First-principles data

HSE06@PBE run on CaZn2P2 (P-3m1), at 5 GPa finished: calculated lowest direct bandgap = 2.069 eV
PET-MAD-S 1.6 (machine-learned potential) run on AgCuSi (#194) finished: Hill shear modulus = 12.35 GPa, aggregate Young's modulus Y (VRH) = 35.69 GPa, elastic tensor component C11 = 169.1 GPa, elastic tensor component C12 = 98.38 GPa, elastic tensor component C13 = 91.07 GPa, elastic tensor component C33 = 109.5 GPa
CHGNet 0.3.0 (machine-learned potential) run on wurtzite ZnS (P63mc), -3% biaxial strain in the (0001) plane finished: total energy per atom referenced to zero strain = 14.25 meV/atom, mean in-plane stress (negative in compression) = -4.110 GPa
PET-OMAD-S (machine-learned potential) run on PbPtSeTe (#160) finished: Hill shear modulus = 13.90 GPa, aggregate Young's modulus Y (VRH) = 38.81 GPa, elastic tensor component C11 = 96.87 GPa, elastic tensor component C12 = 50.49 GPa, elastic tensor component C13 = 56.28 GPa, elastic tensor component C33 = 60.90 GPa
PBEsol run on beta-mercury sulfide finished: volume per atom = 26 Å3/atom; vs measured: volume = 25.05 Å³/atom (diffraction)
PBEsol run on RuAgCu2 (#123) finished: formation enthalpy = 0.3 eV/atom
PBEsol run on YScIn2N4 (#119) finished: electron effective mass m* = 0.19 mₑ
PET-OMat-S (machine-learned potential) run on TiMoC (P3m1) finished: minimum optical phonon frequency ω_min at the Γ point (imaginary modes negative) = 191.6 1/cm